crystal; symmetry; system; functional; remark; result; lab value
NaAc3CdO6; R-3c; -; r²SCAN; -; formation energy from the elements -2.88 eV atom⁻¹; -
indium aluminum oxide In3AlO6; R-3; -; r²SCAN; -; formation energy from the elements -2.20 eV atom⁻¹; -
Ga2AsP; Pmc21; -; HSE; -; calculated bandgap energy 1.77 eV; Ga2AsP (alloy, F-43m): band gap = 2.0 eV (300 K)
orthorhombic bismuth fluoride(001) surface; -; -; r²SCAN; -; surface energy per unit area 0.45 J/m^2; -
Na3Y4AgSe2S6; R-3m; -; r²SCAN; -; K_0 51 GPa; -
Fe2O(PO4); C2/c; -; r2SCAN+U; -; K_0 166 GPa; -
palladium boride Pd36B7; C2; -; r²SCAN; the magnetic order is undecided; net magnetic moment μ 0.04 μB per atom; -
ordered inverse spinel magnesium orthotitanate; -; -; r²SCAN; -; "G-modulus 79 GPa; Young's modulus 203 GPa"; -
magnesium tin telluride Mg16SnTe18; P3; -; r2SCAN+rVV10; -; volume per atom 33.9 Å³ per atom; -
CuInSe2; Pna21; -; r2SCAN+rVV10; -; volume per atom 24.2 Å³ per atom; CuInSe2 (I-42d): volume = 24.30 Å³/atom (293 K, diffraction)
tantalum antimonide Ta2Sb; P4/nmm; -; r2SCAN+rVV10; -; volume per atom 21.0 Å³ per atom; -
intermetallic LiTa4Os5(310) surface; C2/m; -; r²SCAN; -; surface energy per unit area 3.01 J/m^2; -
titanium vanadium carbide Ti3VC4; R-3m; neutral carbon vacancy (Vac_C); r2SCAN with the RPA's correction; -; energy to create a vacancy of the most electronegative constituent (RPA-corrected) 0.20 eV; -
CsMgSiTe3; C2/m; -; r2SCAN+rVV10; -; K_0 26 GPa; -
calcium scandium selenide CaScSe2; R-3m; -; GGA-PBEsol; -; volume per atom 22.0 Å³ per atom; -
intermetallic Hf4Ga3(321) surface; I-43d; -; r²SCAN; -; surface energy per unit area 1.94 J/m^2; -
ScRu2OsAlSi3; P-1; -; r²SCAN; -; "calculated minimum direct band gap 0.58 eV; calculated energy gap including spin-orbit interaction 0.39 eV"; -
scandium gallium nitride Sc4GaN3; P63/mmc; -; r²SCAN; -; "G-modulus 113 GPa; Young's modulus 271 GPa"; -
YNiTl; Pmma; -; r²SCAN; -; volume per atom 20.6 Å³ per atom; -
chalcopyrite BeCN2; I-42d; -; HSE; -; "calculated minimum direct band gap 5.18 eV; crystal density 3.38 g/cm3"; -
intermetallic Zr5Pd5Cu2Au8(20-1) surface; P2/c; -; r²SCAN; -; E_vac − E_F 4.38 eV; -
potassium hafnium sulfide KHf8S10; Pmm2; -; a learned potential, on a structure that the potential relaxed and DFT didn't; -; "equilibrium volume V_0 from ML force field relaxation only (no DFT relaxation) 19.36 Å³ per atom; formation energy from a machine-learning potential on its own relaxed structure without DFT relaxation -1.692 eV atom⁻¹; ΔE_MLIP vs. competing phases (MLIP-relaxed, not DFT-relaxed) 84 meV atom⁻¹"; -
vanadia (V2O5); P21/m; -; r2SCAN+U+rVV10; -; formation energy from the elements -2.24 eV atom⁻¹; V2O5 (Pmmn): formation enthalpy = -370.6 kcal/mol (298.15 K)
InSi18As6; P1; -; r²SCAN; -; formation energy from the elements -0.01 eV atom⁻¹; -